LiFePO4 (space group Pnma) by PBE+U => formation energy from the elements -2.49 eV atom⁻¹; vs expt.: formation enthalpy = -1616 kJ/mol (triphylite, 298 K)
monoclinic Pt2Bi3As (space group #4), lattice parameters set to Pt2Bi3P values by PBEsol => theoretical energy gap 0.00 eV
Y2ScInN4 (space group R-3m) by r2SCAN => direction-averaged hole mass mh (harmonic mean) 0.443 m_e, Voigt–Reuss–Hill shear modulus 111.0 GPa, E_Hill 276.6 GPa, C11 351.7 GPa, C12 106.7 GPa
WMoC2 (space group R-3m) by PBEsol => mass per unit volume 12.32 g/cm3, mean nearest-neighbor separation 2.167 Å, lattice parameter a 3.074 Å, lattice constant c 15.01 Å, mean W-site bond distance (CN = 6) 2.163 Å
monoclinic GeSi2N4 (space group #11) by PBEsol => theoretical lowest direct bandgap 3.979 eV
rhombohedral ordered CuBr0.5I0.5 (space group #160) by PBEsol => formation energy from the elements -0.29 eV atom⁻¹
Ge3C (space group R3m) by PBE => mass per unit volume 5.334 g/cm3, mean nearest-neighbor separation 2.149 Å, lattice parameter a 3.666 Å, lattice constant c 18.45 Å, mean C-site bond distance (CN = 4) 2.150 Å
hexagonal WSi2 (space group P6222), -3.6% biaxial strain in the (0001) plane by PBE => perpendicular strain ε⊥ along the (0001) normal 2.725 %
trigonal Bi2Se (space group #164), [11-20] axis strained uniaxially by +1.2% by PBE+D3 => cell volume per atom 31.5 Å^3/atom
monoclinic Ti3N2O3 (space group #8), (010) in-plane biaxial strain of +0.5% by PET-OMAD-S (machine-learned potential) => energy difference ΔE with respect to the unstrained lattice 0.469 meV/atom, mean in-plane stress σ∥ (positive = tensile) 1.400 GPa
trigonal CaZn3O4 (space group #156) by PBE => direction-averaged hole mass mh (harmonic mean) 1.004 m_e
NbMoN2 (space group Imm2), -1.5% biaxial strain in the (001) plane by r²SCAN+rVV10 => theoretical energy gap 0.00 eV
ZrNbO4 (space group C2/m) by MACE-MPA-0 (machine-learned potential) (remark: without LO-TO splitting) => maximum zone-center phonon frequency (no LO-TO splitting) 598 cm-1
orthorhombic W2IrPt (space group #25) by PBEsol => near-Fermi-level density of states (DOS, window half-width ≈ 0.2 eV) 0.497 states/eV per atom, ⟨vF⟩ 5.125 10⁵ m/s
NiIr2 (space group Immm) by r2SCAN => cell volume per atom 13.1 Å^3/atom
orthorhombic ordered SnS0.5Se0.5 (space group #59) by MACE-MPA-0 (machine-learned potential) => formation energy from the elements -0.42 eV atom⁻¹
cubic Ru2FePb (space group #225) by PBEsol (remark: doubtful) => near-Fermi-level density of states (DOS, window half-width ≈ 0.2 eV) 0.566 states/eV per atom, spin polarisation near the Fermi level 51.24 %
orthorhombic Zr3Co2Ga6 (space group #59) by PBE => highest spin moment of any atom 0.760 μB
monoclinic K2TaNbO6 (space group #6), [001] axis strained uniaxially by +4.5% by mBJ => theoretical lowest direct bandgap 3.385 eV
monoclinic Na3Bi2 (space group #15) by PBEsol => lattice parameter a 8.498 Å, b-axis lattice constant 8.842 Å, lattice constant c 8.165 Å, mass per unit volume 5.415 g/cm3, mean nearest-neighbor separation 3.180 Å, lattice parameter β (conventional cell) 103.2 degrees
hexagonal FeCoSn2 (space group #191) by PBE => near-Fermi-level density of states (DOS, window half-width ≈ 0.4 eV) 0.860 states/eV per atom, spin polarisation near the Fermi level -11.58 %, highest spin moment of any atom 1.970 μB
trigonal WSiC2 (space group #156), [11-20] axis strained uniaxially by -1.5% by r2SCAN => near-Fermi-level density of states (DOS, window half-width ≈ 0.4 eV) 0.314 states/eV per atom
monoclinic MnFe2CoPt2 (space group #10) by PBE => mass per unit volume 12.57 g/cm3, mean nearest-neighbor separation 2.549 Å, lattice parameter a 4.497 Å, b-axis lattice constant 2.791 Å, lattice constant c 6.544 Å, lattice parameter β (conventional cell) 97.94 degrees
Ti (space group P6/mmm) by PET-MAD-S 1.6 (machine-learned potential) => C44 50.23 GPa, νH 0.271, aggregate compressional wave velocity VP 6.194 km s⁻¹, aggregate shear-wave velocity VS 3.472 km s⁻¹, Debye temperature from elastic constants 446.3 K; vs expt.: C44 = 70.5 GPa (300 K, measured polycrystal stiffness); Ti (P63/mmc): Poisson's ratio = 0.321 (isotropic), longitudinal speed of sound = 6130 m/s (293 K); Ti (hcp, P63/mmc): Debye temperature = 426 K (0 K, calorimetric); Ti (phase not stated): transverse speed of sound = 3125 m/s, or 3.125 km/s (polycrystal, 293 K, isotropic, unbounded solid)
BaSrHfSnO6 (space group Pmmm), +0.8% uniaxial strain along [010] by HSE06@PBE => theoretical energy gap 5.23 eV
hexagonal La2Ni2I (space group #187) by SCAN => theoretical energy gap 0.00 eV
cubic NaLaZr2O6 (space group #225) by PBE0@PBE => theoretical lowest direct bandgap 5.369 eV
tetragonal PbSn4Te5 (space group #139) by PBEsol => cell volume per atom 31.6 Å^3/atom
hexagonal TaNb5N6 (space group #187), under 10 GPa pressure by PBE => near-Fermi-level density of states (DOS, window half-width ≈ 0.4 eV) 0.200 states/eV per atom
orthorhombic Sn2SiGeO8 (space group #47), biaxially strained by +2% in the (001) plane, cell otherwise fixed by PBEsol => mean nearest-neighbor separation 1.934 Å, d_min(Si–first shell) 1.848 Å, largest Si–ligand distance in the first coordination shell 1.942 Å
carbon, 2D slab, εyy = +1%, other strain components zero, y in-plane and ⊥ shortest lattice vector by AIREBO (force field) (remark: without LO-TO splitting) => maximum zone-center phonon frequency (no LO-TO splitting) 1765 cm-1
ScAlSi2O7 (space group C2) by MACE-MPA-0 (machine-learned potential) (remark: without LO-TO splitting) => maximum zone-center phonon frequency (no LO-TO splitting) 1053 cm-1